Ziman's formula (on r2SCAN's electron-phonon coupling, with PBEsol's spin-orbit correction) gives Ca3TlN (Pm-3m) a d ln ρ_e-ph/dT at T = 300 K (r2SCAN, SOC-corrected where applicable) of 0.359 % per K.

r2SCAN+rVV10 predicts that rhombohedral GaS (R3̄m) has a calculated band gap of 1.9 eV. Experiment gives GaS (3-layer polytype, R-3m) a band gap of 2.55 eV (film, room-temperature photoluminescence).

PBEsol against the same mixture relaxed again gives palmierite-type Ba3Nb2O8 (R-3m) (compare: mixture) a PBEsol energy relative to the mixture of competing phases of 41 meV per atom.

vdW-DF3-opt2 predicts that rhombohedral Sb₂SiTe₄ (R3̄m) has a volume per atom of 30 Å³ per atom.

r2SCAN+rVV10 predicts that tetragonal Co₃Th₄Sb₈ (P4̄m2) has a calculated band gap of 0.0 eV.

r2SCAN meta-GGA gives the (131) surface plane of orthorhombic HgSc₄S₂ (Cmcm) a surface energy per unit area of 1.1 J/m^2.

r2SCAN meta-GGA predicts that LaGaTe2 (P21/m) has a crystallographic density D_x of 6.43 g cm⁻³, an energy above the lowest-energy combination of other phases of 39 meV per atom and an E_coh per atom of 4.08 eV atom⁻¹.

r2SCAN meta-GGA predicts that the (001) surface plane of tetragonal GaInMgO₄ (P4₁22) has a surface energy per unit area of 1.5 J/m^2.

r2SCAN meta-GGA gives monoclinic InCdAgSe₃ (Cm) a r2SCAN electron-phonon coupling constant λ at a doping of 0.1 holes per atom of 0.21, an ω_log (r2SCAN, 0.1 holes/atom) of 6.1 meV, an anisotropic T_c at a doping of 0.1 holes per atom (r2SCAN) of 0.0 K and a r2SCAN superconducting transition temperature at a doping of 0.1 holes per atom of 0.0 K.

r2SCAN+rVV10, for the best-conducting or the mean polarisation gives hexagonal GaV₅C₂ (P6₃/mmc) (remark: above a zero of ε1 at 0.83 eV that is too damped to count) a lowest plasmon resonance energy (max-conductivity or avg. polarization) of 13.34 eV.

Boltzmann equation in r2SCAN+rVV10 gives rhombohedral InBiTe₂ (R3̄m) a fraction of the phonon thermal conductivity carried by interband tunneling at 300 K (r2SCAN BTE) of 7.91 % and an average phonon broadening relative to mode frequency at 300 K from the BTE with the r2SCAN functional of 3.02 %.

r2SCAN+rVV10 gives cubic In₂Y₆O (Fm3̄m) a volume per atom of 25 Å³ per atom.